Li₆FeVC₂O₁₄P₂ (Pm) / HSE06 hybrid DFT / calculated direct band gap 3.36 eV
VBiBa₂O₆ (Cmc2₁) / HSE06 hybrid DFT / calculated direct band gap 4.03 eV / calculated energy gap including spin-orbit interaction 3.75 eV / calculated SOC-corrected minimum direct gap 3.75 eV
C6H8Cl3NO (P21/c) / HSE06 hybrid DFT / calculated direct band gap 4.71 eV / calculated energy gap including spin-orbit interaction 4.62 eV
Be₂Pm₂GeO₇ (P-42₁m) / r2SCAN meta-GGA (remark: 4f levels left out) / calculated direct band gap 5.22 eV
KNaCuCl3 (Cmcm) / HSE06 hybrid DFT / calculated direct band gap 4.14 eV / calculated energy gap including spin-orbit interaction 4.10 eV
CaCsIBr₂ (I4/mcm) / r²SCAN+rVV10 / calculated direct band gap 4.98 eV / calculated energy gap including spin-orbit interaction 4.76 eV
K₄H₃Br (P-3m1) / HSE06 hybrid DFT / calculated direct band gap 4.44 eV / calculated energy gap including spin-orbit interaction 4.27 eV
HfPbSr₂O₆ (P2₁/c) / r2SCAN meta-GGA / calculated direct band gap 3.12 eV / calculated energy gap including spin-orbit interaction 2.87 eV
AlPdNiF₆ (C2/c) / HSE06 hybrid DFT / calculated direct band gap 3.39 eV
Pt₂CaSr₇O₁₂ (R32) / HSE06 hybrid DFT / calculated direct band gap 4.04 eV / calculated energy gap including spin-orbit interaction 4.03 eV / calculated SOC-corrected minimum direct gap 4.03 eV
CaPdTeO6 (P-31c) / r2SCAN meta-GGA / calculated direct band gap 2.24 eV / calculated energy gap including spin-orbit interaction 2.24 eV
C₁₆H₁₀ClCuN₅O (P-1) / HSE06 hybrid DFT / calculated direct band gap 2.37 eV
V₃O₁₁P₂ (P2₁/c) / HSE06 hybrid DFT / calculated direct band gap 2.38 eV
Ba2OsO5(OH) (Cm) / r2SCAN meta-GGA / calculated direct band gap 0.33 eV / calculated energy gap including spin-orbit interaction 0.35 eV
Na5CoO4 (Pbca) / r²SCAN+U / calculated direct band gap 1.79 eV
Tl₂HAsO₄ (P1) / HSE06 hybrid DFT / calculated direct band gap 4.25 eV / calculated energy gap including spin-orbit interaction 3.36 eV / calculated SOC-corrected minimum direct gap 4.07 eV
SnCu₃Br₂F₆ (C2/m) / HSE06 hybrid DFT / calculated direct band gap 0.66 eV
Bi₂AcLi₂Na (P-3m1) / HSE06 hybrid DFT / calculated direct band gap 1.38 eV / calculated energy gap including spin-orbit interaction 0.11 eV / calculated SOC-corrected minimum direct gap 0.86 eV
Tm(OH)2Cl (Pnma) / r²SCAN+rVV10 (remark: 4f levels left out) / calculated direct band gap 5.31 eV
C₇H₉N₂O₄P (P-1) / HSE06 hybrid DFT / calculated direct band gap 4.68 eV / calculated energy gap including spin-orbit interaction 4.63 eV
Ga₂BaSiSe₆ (P1) / GW (G₀W₀@r²SCAN) / calculated direct band gap 3.75 eV / QP weight at the VBM 0.78 / Z_CBM 0.80 / calculated energy gap including spin-orbit interaction 3.50 eV / calculated SOC-corrected minimum direct gap 3.68 eV [measured: Ga2BaSiSe6 (alloy, R3): band gap 2.88 eV; Ga2BaSiSe6 (trigonal, R3): band gap 2.88 eV]
Cs2CaTa6Cl18 (R-3) / HSE06 hybrid DFT / calculated direct band gap 1.99 eV / calculated energy gap including spin-orbit interaction 1.85 eV / calculated SOC-corrected minimum direct gap 1.85 eV
CoTl₃Na₃Br₈ (R-3m) / HSE06 hybrid DFT / calculated direct band gap 3.16 eV / calculated energy gap including spin-orbit interaction 3.11 eV
Zn2VIO7 (Pc) / HSE06 hybrid DFT / calculated direct band gap 4.24 eV / calculated energy gap including spin-orbit interaction 4.23 eV / calculated SOC-corrected minimum direct gap 4.23 eV
ThTeS (Pnma) / HSE06 hybrid DFT / calculated direct band gap 0.71 eV / calculated energy gap including spin-orbit interaction 0.46 eV / calculated SOC-corrected minimum direct gap 0.46 eV
U₂CaBa₃O₉ (P-3m1) / HSE06 hybrid DFT / calculated direct band gap 3.83 eV
Mo₂PaAcO₈ (I-4) / r²SCAN+U / calculated direct band gap 1.58 eV / calculated energy gap including spin-orbit interaction 1.33 eV
Ag₂LiKCl₄ (I222) / HSE06 hybrid DFT / calculated direct band gap 3.84 eV / calculated energy gap including spin-orbit interaction 2.71 eV
TiAuF₆ (P-1) / HSE06 hybrid DFT / calculated direct band gap 3.10 eV / calculated energy gap including spin-orbit interaction 2.89 eV
C₁₁H₁₁ClN₂O₆S (P-1) / HSE06 hybrid DFT / calculated direct band gap 4.37 eV / calculated energy gap including spin-orbit interaction 4.24 eV
C₈H₁₂N₂O₃ (P2₁) / HSE06 hybrid DFT / calculated direct band gap 6.84 eV / calculated energy gap including spin-orbit interaction 6.84 eV
HgCuBa₂O₄ (P4/mmm) / r²SCAN+U / calculated direct band gap 1.81 eV / calculated energy gap including spin-orbit interaction 1.00 eV